DFT results

DFT (r2SCAN) gives trigonal chromium tungsten antimonide (CrWSb2) (P-3m1) a magnetic moment per atom of 1.09 μB/atom.
DFT (PBEsol) gives tetragonal cerium lanthanum cobalt silicide (CeLaCo2Si2) (P4mm) a magnetic moment per atom of 0.24 μB/atom.
DFT (PBEsol) gives orthorhombic iron platinum boride (FePtB) (Ima2) (on the lattice of FeNiB) a magnetic moment per atom of 0.48 μB/atom.
DFT (PBEsol) gives tetragonal copper manganese antimonide (CuMnSb) (I-4m2) (+1% uniaxial strain along [110]) a magnetic moment per atom of 0.00 μB/atom.
LDA+U gives orthorhombic lithium cobalt chloride (Li2CoCl4) (Cmmm) a magnetic moment per atom of 0.43 μB/atom. When it is measured, the saturation moment per atom is 0.34 μB (powder, in a saturating field, 2.5 K, SQUID magnetisation at 70 kOe).
DFT-LDA gives monoclinic copper manganese bismuth selenide (CuMn2BiSe4) (Cm) (+2% uniaxial strain along [010]) a magnetic moment per atom of 0.00 μB/atom.
DFT-LDA predicts that a nanosheet of V3GeSe8 (+4.8% biaxial strain in its plane) has a magnetic moment per atom of 0.04 μB/atom.
DFT (PBE) predicts that tetragonal europium palladium germanide (EuPd2Ge2) (P4/nmm) (+1.5% biaxial strain in the (110) plane) has a magnetic moment per atom of 1.38 μB/atom.
WC gives monoclinic intermetallic Fe2Co2Pd3Ni (P2/m) (+1.6% biaxial strain in the (001) plane) a magnetic moment per atom of 1.42 μB/atom.
DFT (PBE) gives Co2PtNi2 (R-3m) a magnetic moment per atom of 1.03 μB/atom.
DFT (PBE) predicts that hexagonal manganese cobalt phosphide (MnCoP) (P-62m) (+2.4% biaxial strain in the (0001) plane) has a magnetic moment per atom of 1.03 μB/atom. When unstrained MnCoP (Pnma) is measured, the saturation moment per atom is 1 μB (approximate).
HSE03 gives cubic PbVO3 (Pm-3m) (spins ferromagnetic) a magnetic moment per atom of 0.20 μB/atom.
AM05 predicts that trigonal lithium chromium telluride (LiCrTe2) (P-3m1) has a magnetic moment per atom of 0.75 μB/atom.
rev-vdW-DF2 gives MnCl2 (C2/m) (+2.25% shear strain between [100] and [010]) a magnetic moment per atom of 0.00 μB/atom.
DFT (r2SCAN) gives TlCrVO4 (Pmmn) a magnetic moment per atom of 0.00 μB/atom.
DFT (PBE) predicts that tetragonal zirconium vanadium nitride (ZrVN2) (P4/mmm) has a magnetic moment per atom of 0.34 μB/atom.